We ran DFT (r2SCAN) on PdAgNiSn₂ in P3m1, #156 and found that its electronic DOS in a window of about ±0.2 eV centered on the Fermi energy is 0.316 states/eV per atom. When CoIn in Pm3̄m, #221 is calculated with HISS, the electronic DOS in a window of about ±0.2 eV centered on the Fermi energy is 0.372 states/eV per atom, the spin polarization ratio near the Fermi energy is -20.65 % and the highest spin moment of any atom is 1.961 μB. We ran r2SCAN+rVV10+SOC on AlSc₂In in Cmcm, #63 and found that its formation enthalpy is -0.50 eV atom⁻¹. We ran HSEsol on BaMgAg in P4/nmm, #129 and found that its calculated bandgap energy is 0.00 eV. We ran hybrid DFT (HSE06) on InGa₅P₄As₂ in P3m1, #156 (using the InAl₅P₄As₂ cell parameters) and found that its calculated bandgap energy is 1.19 eV. When Ba₂CdC₃N₆ in C2/m, #12 is calculated with BLYP, the formation enthalpy is -0.71 eV atom⁻¹. When KLi2Bi in Pmmn is calculated with PBEsol+D3, the formation enthalpy is -0.53 eV atom⁻¹. We ran LDA+SOC on Au₅Al in P6̄2m, #189 and found that its electronic DOS in a window of about ±0.2 eV centered on the Fermi energy is 0.307 states/eV per atom. When rhombohedral KNbO₃ in R3m, #160 (under biaxial strain of +2% in the (112̄0) plane) is calculated with GW (G0W0 from HSE06), the calculated bandgap energy is 4.28 eV. When HfNI in P4/nmm is calculated with r2SCAN+D3(BJ), the formation enthalpy is -1.68 eV atom⁻¹. When Mg₃ZnSTe₃ in R3m, #160 is calculated with MACE-MPA-0 (machine-learned potential), the incompressibility is 44 GPa. When Cu3O in P-31m (at 6 GPa) is calculated with DFT (PBEsol), the average volume per atom is 10.2 Å3/atom. We ran DFT (r2SCAN) on Ag₂ZnPbS₄ in I4̄, #82 ((001) biaxial strain, ε_∥ = -1.5%, ε_⊥ = 0) and found that its softest optical mode frequency at q = 0 (negative if unstable) is 23.51 cm⁻¹. We ran hybrid DFT (HSE06) on MgLaPd₂Ge₂ in P3̄m1, #164 and found that its calculated bandgap energy is 0.00 eV. We ran DFT (LDA) on ScRh₂Si₂ in I4/mmm, #139 (using the ScCu₂Si₂ cell parameters) and found that its electronic DOS in a window of about ±0.2 eV centered on the Fermi energy is 0.407 states/eV per atom. When CuO in P4₂/mmc, #131 (under biaxial strain of +3% in the (100) plane) is calculated with hybrid DFT (HSE06), the electronic DOS in a window of about ±0.2 eV centered on the Fermi energy is 0.390 states/eV per atom, the Fermi-surface average of v_F is 3.806 10⁵ m/s, the strain energy per atom is 14.74 meV atom⁻¹ and the avg. in-plane stress (+ = tension) is 7.009 GPa. Measurements on BeO (wurtzite (B4), P63mc) find a bulk modulus of 249 GPa (300 K, ultrasonic). We ran AFQMC on BeO in Fm-3m and found that its incompressibility is 259 GPa. When GaAlB₂N₄ in Amm2, #38 ((001) biaxial strain, ε_∥ = +1.6%, ε_⊥ = 0) is calculated with DFT (PBEsol), the strain energy per atom is 7.297 meV atom⁻¹ and the avg. in-plane stress (+ = tension) is 8.934 GPa. We ran DFT (LDA) on Sc2InGa2N5 in I4mm and found that its m_h* (harmonic average over directions) is 0.598 mₑ. We ran HISS on Ir₅Al₄Ge in P4/mmm, #123 (ε_[110] = -1%, uniaxial) and found that its calculated bandgap energy is 0.00 eV. In the lab, unstrained SnS2 (CdI2 type, P-3m1) shows a smallest direct gap of 2.88 eV (single crystal, forbidden direct transitions, optical absorption). When 2H-SnS₂ in P3̄m1, #164 (ε_[112̄0] = +1.6%, uniaxial) is calculated with HSE06+D3(BJ), the calculated smallest valence-to-conduction band gap at the same k-point is 2.740 eV. We ran BEEF-vdW on TiMoS₃Se in P3m1, #156 and found that its average volume per atom is 20.8 Å3/atom. We ran DFT (PBEsol) on Y₂Ga₂AlN₅ in R3̄m, #166 and found that its incompressibility is 196 GPa. When MgCd2Se3 in P63mc is calculated with DFT (r2SCAN), the average volume per atom is 28.0 Å3/atom. When TiSe2 in Pbcn is calculated with DFT (LDA), the electronic DOS in a window of about ±0.4 eV centered on the Fermi energy is 0.411 states/eV per atom. When VAl in Cmmm, #65 is calculated with RPA@r2SCAN, the formation enthalpy is -0.25 eV atom⁻¹. When B3P2Sb in P3m1 (+1.5% biaxial strain in the (0001) plane, other dimensions held) is calculated with AM05, the strain energy per atom is 6.630 meV atom⁻¹ and the avg. in-plane stress (+ = tension) is 5.128 GPa. We ran DFT (r2SCAN) on ScAlN₂ in P4/mmm, #123 (under biaxial strain of +1.6% in the (001) plane) and found that its relative change in the (001) interplanar spacing is -1.050 %. When Ca₂SF₂ in P3̄m1, #164 is calculated with DFT (r2SCAN), the average volume per atom is 17.4 Å3/atom. When YTiSi in P4/nmm is calculated with DFT (r2SCAN), the electron-phonon resistivity at 300 K is 64.8 micro-ohm cm. We ran DFT (r2SCAN) on SiGe₃O₈ in P2, #3 and found that its ω_max(Γ) of the simulation cell is 848.4 cm⁻¹ and its formation energy referenced to the Pbcn phases of GeO₂ and SiO₂ is 11.96 meV atom⁻¹. When MgMn₃SeSTe₂ in Pm, #6 is calculated with DFT (r2SCAN) (remark: not the ground state; without LO-TO splitting), the highest-frequency Γ mode without LO–TO splitting is 302 cm⁻¹.